When VCr$_{2}$Ta$_{3}$C$_{6}$ in P3 is calculated with PET-OMat-S (machine-learned potential), the B$_{0}$ is 287 GPa. When TiIrSi$_{2}$(0 0 1) surface in P2$_{1}$/m (18.1 Å thick film) is calculated with WC, the electronic density of states near the Fermi level (within about 0.2 eV) is 0.538 states/eV per atom. We ran PBE on MoNi(1 1 0) surface in P4/mmm (7.4 Å thick film) and found that its work function φ is 3.99 eV. When MgGeN$_{2}$ in P3m1 is calculated with MS2 (remark: doubtful), the reciprocal of the direction-averaged inverse hole effective mass is 0.412 m_0. We ran PBE0 on P substituting for O in rutile TiO2 in P42/mnm (1 in 16) (remark: doubtful) and found that its total magnetic moment per cell is 1 μB. When a sheet of Ga2SeS is calculated with PBE+D4, the ionisation energy is 5.96 eV. We ran EAM (force field) on alpha-Ti in P6$_{3}$/mmc and found that its average volume per atom is 17.7 Å³ per atom. Experiment gives it a volume of 17.66 Å³/atom (diffraction). We ran LDA on In$_{4}$Ga$_{2}$Se$_{5}$S in Cm (remark: doubtful: the gap is so narrow that the bands may be inverted) and found that its reciprocal of the direction-averaged inverse hole effective mass is 0.096 m_0. When Co$_{2}$PdNi$_{2}$(1 1 0) surface in I4mm (7.1 Å thick film) is calculated with vdW-DF-cx, the work function φ is 4.75 eV. We ran PBEsol on a neutral C-site vacancy (V$_{\mathrm{C}}$) (site 1 of 4) in Zr$_{2}$Ta$_{5}$C$_{7}$ in P-1 (periodic cell with 28 atoms) and found that its mean radial displacement of the defect's first coordination shell (positive outward) is 0.081 Å and its maximum atomic displacement in the host lattice is 0.115 Å. When GeSiO$_{4}$(1 0 0) surface in Cmmm (9.1 Å thick film) is calculated with SCAN (remark: doubtful: it includes the strain energy of another functional's geometry), the γ$_{surf}$ is 1.51 J/m2. When γ-MoC(11-20) surface in P-6m2 (8.7 Å thick film) is calculated with PBE, the work function φ is 4.24 eV. In experiments on MoC (phase not stated), the work function is 3.8 eV.